Pb2VO2(SeO3)2Cl (P2_1, no. 4)
functional: BEEF-vdW
unit-cell parameter a: 8.634 angstrom
b-axis length: 5.414 angstrom
unit-cell parameter c: 11.085 angstrom
∠(a, c): 112.41 degrees
experiment: a = 8.333, b = 5.317, c = 10.71 Å (single crystal, 293 K, single-crystal X-ray diffraction, on the paper's own axes)

pyrite-type OsS2 (Pa-3)
functional: vdW-DF2
unit-cell parameter a: 5.855 angstrom
experiment: a = 5.62 Å (erlichmanite (pyrite type), synthetic)

NbPt3 (P2_1/m, no. 11)
functional: PBE0
unit-cell parameter a: 4.881 angstrom
b-axis length: 5.548 angstrom
unit-cell parameter c: 9.312 angstrom
∠(a, c): 100.74 degrees
experiment: b = 5.537 Å (on the paper's own axes)

orthorhombic dicobalt silicide
functional: AM05
unit-cell parameter a: 4.790 angstrom
b-axis length: 3.666 angstrom
unit-cell parameter c: 6.965 angstrom
experiment: a = 4.906, b = 3.729, c = 7.09 Å (powder, Guinier X-ray diffraction, on the paper's own axes)

copper diphosphide (CuP2) (P2_1/c, no. 14)
functional: optB88-vdW
unit-cell parameter a: 5.814 angstrom
b-axis length: 4.853 angstrom
unit-cell parameter c: 7.586 angstrom
∠(a, c): 112.41 degrees
experiment: a = 5.8, b = 4.806, c = 7.526 Å (X-ray diffraction, on the paper's own axes)

SrGeO3 (Pm-3m)
functional: MS2
unit-cell parameter a: 3.797 angstrom

lanthanum oxysulfate (La2O2(SO4)) (C2/c, no. 15)
functional: HSE06+D3
unit-cell parameter a: 14.251 angstrom
b-axis length: 4.251 angstrom
unit-cell parameter c: 8.304 angstrom
∠(a, c): 107.07 degrees
experiment: a = 14.362, b = 4.288, c = 8.391 Å (single crystal, single-crystal diffraction, on the paper's own axes)

NdIr2 (Fd-3m, no. 227)
functional: DFT-PBE
unit-cell parameter a: 7.692 angstrom
experiment: a = 7.605 Å (C15 Cu2Mg type)

NaCl-type dysprosium arsenide
functional: PBE+D3
unit-cell parameter a: 5.743 angstrom
experiment: a = 5.794 Å (NaCl type)

potassium metavanadate (KVO3) (Pbcm, no. 57)
functional: BLYP
unit-cell parameter a: 5.474 angstrom
b-axis length: 11.070 angstrom
unit-cell parameter c: 5.796 angstrom
experiment: a = 5.176, b = 10.794, c = 5.68 Å (diffraction, on the paper's own axes)

spinel ZnSc2S4
functional: r²SCAN+rVV10
unit-cell parameter a: 10.456 angstrom
experiment: a = 10.483 Å (spinel)

columbite cobalt niobate
functional: r²SCAN0
unit-cell parameter a: 14.095 angstrom
b-axis length: 5.703 angstrom
unit-cell parameter c: 5.017 angstrom
experiment: a = 14.148, b = 5.712, c = 5.045 Å (diffraction, on the paper's own axes)

HfAu (P4/nmm, no. 129)
functional: revTPSS
unit-cell parameter a: 3.459 angstrom
unit-cell parameter c: 6.292 angstrom
experiment: a = 3.46 Å (TiCu type (B11))

Gd4GaSbS9 (Aea2, no. 41)
functional: PBE+D3
unit-cell parameter a: 13.483 angstrom
b-axis length: 13.777 angstrom
unit-cell parameter c: 13.973 angstrom
experiment: a = 13.573, b = 13.896, c = 14.098 Å (293 K, diffraction, on the paper's own axes)

Ti2Ag (I4/mmm, no. 139)
functional: DFT-PBEsol
unit-cell parameter a: 2.896 angstrom
unit-cell parameter c: 11.865 angstrom
experiment: a = 2.96, c = 11.85 Å (MoSi2 type (C11b), converted to the accepted unit cell)

half-Heusler HfPdSn (F-43m, no. 216)
functional: r²SCAN0
unit-cell parameter a: 6.296 angstrom
experiment: a = 6.299 Å (diffraction)

cubic magnesium germanide
functional: HSEsol
unit-cell parameter a: 6.341 angstrom
experiment: a = 6.393 Å (300 K)

Eu3In2P4 (Pnnm, no. 58)
functional: r²SCAN+D3
unit-cell parameter a: 6.547 angstrom
b-axis length: 15.924 angstrom
unit-cell parameter c: 4.265 angstrom
experiment: a = 6.699, b = 16.097, c = 4.271 Å (90 K, diffraction, on the paper's own axes)

BaHo2ZnO5 (Pnma, no. 62)
functional: HSE06+D3
unit-cell parameter a: 12.147 angstrom
b-axis length: 5.626 angstrom
unit-cell parameter c: 6.959 angstrom
experiment: a = 7.071, b = 12.342, c = 5.712 Å (orthorhombic green phase (BaY2CuO5 type), (Pbnm setting, x-ray powder Rietveld refinement, on the paper's own axes)

beta-silver iodide
functional: DFT (r2SCAN)
unit-cell parameter a: 4.650 angstrom
unit-cell parameter c: 7.594 angstrom
experiment: a = 4.58, c = 7.49 Å (wurtzite, 93 K)

wurtz-stannite copper zinc silicon sulfide
functional: SCAN
unit-cell parameter a: 7.298 angstrom
b-axis length: 6.389 angstrom
unit-cell parameter c: 6.099 angstrom
experiment: a = 7.437, b = 6.4, c = 6.139 Å (single crystal, 296 K, single-crystal X-ray diffraction, on the paper's own axes)

La5Si3 (I4/mcm)
functional: hybrid DFT (HSE06)
unit-cell parameter a: 8.007 angstrom
unit-cell parameter c: 14.072 angstrom
experiment: a = 7.976, c = 14.107 Å (diffraction)

CaBi2 (Cmcm)
functional: rVV10
unit-cell parameter a: 4.791 angstrom
b-axis length: 17.364 angstrom
unit-cell parameter c: 4.608 angstrom
experiment: a = 4.696, b = 17.081, c = 4.611 Å (orthorhombic ZrSi2 type, 300 K, powder XRD, on the paper's own axes)

rock-salt europium sulfide
functional: DFT (r2SCAN)
unit-cell parameter a: 5.874 angstrom
experiment: a = 5.96 Å (NaCl type)